Q: What does HSE06@PBE give for orthorhombic AlIn$_{2}$P$_{2}$As in Imm2, No. 44?
A: The computed band gap is 1.94 eV.

Task: estimate the DFT-PBEsol result for rhombohedral SnCdSSe in R3m, No. 160 (keeping the PbSnSSe lattice).
Answer: mean distance to the nearest neighbour 2.752 Å and mean distance from the Cd site to its 6 nearest neighbours 2.913 Å

Q: What does MACE-MPA-0 (machine-learned potential) give for monoclinic AlGa$_{5}$N$_{3}$Sb$_{3}$ in Pm, No. 6 (biaxially strained by +2% in the (010) plane, cell otherwise fixed)?
A: The energy relative to the unstrained cell is 2.912 meV/atom and the mean in-plane stress, positive in tension is 0.975 GPa.

Q: What does MACE-MPA-0 (machine-learned potential) give for monoclinic NiIrSi$_{2}$ in Pm, No. 6?
A: The formation energy is -0.60 eV per atom.

Task: estimate the WC result for orthorhombic ordered PtGe$_{0.5}$Si$_{0.5}$ in Pmc2$_{1}$, No. 26 (ε_[100] = +1.6%, uniaxial).
Answer: density of states within about 0.2 eV of the Fermi level 0.235 states/eV per atom

Task: estimate the DFT-PBE result for MgAg2In in Fm-3m.
Answer: lowest optical phonon at the zone centre (negative if imaginary) 79.46 cm⁻¹

Task: estimate the DFT-PBE result for trigonal GaInNSb in P3m1, No. 156 (remark: doubtful).
Answer: mean Fermi velocity 4.005 10⁵ m/s

Task: estimate the DFT-r2SCAN result for TaNbGa6 in P4/mmm.
Answer: density of states within about 0.2 eV of the Fermi level 0.132 states/eV per atom

Task: estimate the MACE-MPA-0 (machine-learned potential) result for SbAl5PAs5 in Cm.
Answer: bulk modulus 70 GPa

Q: What does PET-OMAD-S (machine-learned potential) give for α-sodium alanate (biaxially strained by -4.5% in the (001) plane, cell otherwise fixed)?
A: The energy relative to the unstrained cell is 9.113 meV/atom and the mean in-plane stress, positive in tension is -3.279 GPa.

Q: What does DFT-PBE give for orthorhombic NbTi$_{2}$Hf$_{3}$N$_{6}$ in Amm2, No. 38?
A: The volume is 10.9 Å³ per atom.

When NaNbO3 (Pm-3m) is measured, a = 3.91 Å (cubic, powder, HR-TEM). When NaNbO3 (orthorhombic, Pbcm) is measured, the density is 4.55 g/cm³.
Task: estimate the DFT-PBE result for cubic perovskite sodium niobate.
Answer: density 4.337 g/cm³, mean distance to the nearest neighbour 2.151 Å, lattice constant a 3.974 Å and mean distance from the Na site to its 12 nearest neighbours 2.810 Å

Task: estimate the DFT-PBE result for MgZn2O3 in P63mc (+1% biaxial strain in the (10-10) plane).
Answer: hole mass (harmonic mean over directions) 0.934 m_e, energy relative to the unstrained cell 1.291 meV/atom and mean in-plane stress, positive in tension 1.770 GPa

Q: What does DFT-PBE give for monoclinic Ni$_{4}$Fe$_{3}$ in C2/m, No. 12 ((100) plane strained biaxially by -2%)?
A: The net magnetic moment is 1.48 μB per atom.

Task: estimate the PET-OMAD-S (machine-learned potential) result for In2B3P5 in Imm2.
Answer: lowest optical phonon at the zone centre (negative if imaginary) 75.48 cm⁻¹

In experiments on unstrained PdMn (CuAuI type, P4/mmm), the ordered moment is 4.4 μB (for Mn, 298 K, neutron diffraction).
Task: estimate the SCAN result for L10 PdMn (applied [100]–[001] shear of +1.5%).
Answer: density of states within about 0.4 eV of the Fermi level 0.338 states/eV per atom and largest spin moment on one atom 4.123 μB

Q: What does DFT-r2SCAN give for hexagonal MnLiNBr in P-6m2, No. 187 (P = 4 GPa)?
A: The density of states within about 0.2 eV of the Fermi level is 0.294 states/eV per atom, the spin polarisation near the Fermi level is -20.70 % and the largest spin moment on one atom is 4.018 μB.

Q: What does DFT-PBEsol give for trigonal Sc$_{3}$YLu$_{2}$O$_{9}$ in P3m1, No. 156?
A: The formation energy is -3.55 eV per atom.

Q: What does DFT-HSE06 give for HfZrSSe3 in P3m1 (+0.75% biaxial strain in the (0001) plane)?
A: The computed smallest direct gap is 1.731 eV.

Task: estimate the GLLB-SC result for monoclinic Al$_{5}$GaP$_{6}$ in Cm, No. 8.
Answer: computed band gap 2.74 eV

Task: estimate the DFT-PBEsol result for monoclinic NbW$_{2}$Ta$_{2}$C$_{5}$ in C2, No. 5 (P = 8 GPa).
Answer: volume 10.7 Å³ per atom

Q: What does PET-OMAD-S (machine-learned potential) give for orthorhombic Ge$_{3}$Si$_{2}$C$_{3}$ in Amm2, No. 38?
A: The formation energy is 0.64 eV per atom.

Experimentally, CsCl (Fm-3m) has a volume of 43.24 Å³/atom (diffraction).
Q: What does MACE-MPA-0 (machine-learned potential) give for rock-salt cesium chloride in Fm-3m, No. 225?
A: The volume is 43.7 Å³ per atom.

Q: What does PET-MAD-S 1.6 (machine-learned potential) give for monoclinic ordered Ta$_{1.5}$Nb$_{0.5}$O$_{5}$ in Pm, No. 6 ((001) plane strained biaxially by -0.8%)?
A: The energy relative to the unstrained cell is 1.811 meV/atom and the mean in-plane stress, positive in tension is -2.178 GPa.

Task: estimate the DFT (LDA) result for tetragonal cesium tetrafluoroaluminate (CsAlF$_{4}$) in I-4m2, No. 119.
Answer: shear modulus (Hill average) 12.42 GPa, Young's modulus (Hill average) 33.09 GPa, elastic constant C11 60.56 GPa, elastic constant C12 8.52 GPa and elastic constant C13 28.76 GPa

Q: What does optB86b-vdW give for rhombohedral V$_{2}$InTlO$_{6}$ in R-3, No. 148 (R-3 configuration, 0% heteroatomic pairs) (remark: doubtful: it includes the strain energy of another functional's geometry)?
A: The formation energy is -1.66 eV per atom.

Task: estimate the DFT-PBEsol result for Pb2SSe in P-4m2 (remark: doubtful: the gap is so narrow that the bands may be inverted).
Answer: mean electron effective mass 0.44 electron masses

Q: What does DFT-r2SCAN give for trigonal TaGeC$_{2}$ in P3m1, No. 156 (keeping the TaSiC$_{2}$ lattice) (remark: doubtful)?
A: The density of states within about 0.4 eV of the Fermi level is 0.161 states/eV per atom.

Task: estimate the DFT (LDA) result for orthorhombic WHfO$_{5}$ in Pmma, No. 51 (remark: doubtful: it includes the strain energy of another functional's geometry).
Answer: formation energy -2.99 eV per atom

Q: What does DFT-r2SCAN give for rhombohedral Cr$_{2}$ZnMgO$_{6}$ in R3, No. 146?
A: The net magnetic moment is 0.40 μB per atom.

Q: What does DFT-PBE give for InCuO in Pma2 (at 4 GPa)?
A: The volume is 15.9 Å³ per atom.

Task: estimate the DFT-PBEsol result for cubic nickel disilicide (NiSi$_{2}$) in Fm-3m, No. 225 (remark: without LO-TO splitting).
Answer: highest zone-center phonon frequency 330 cm⁻¹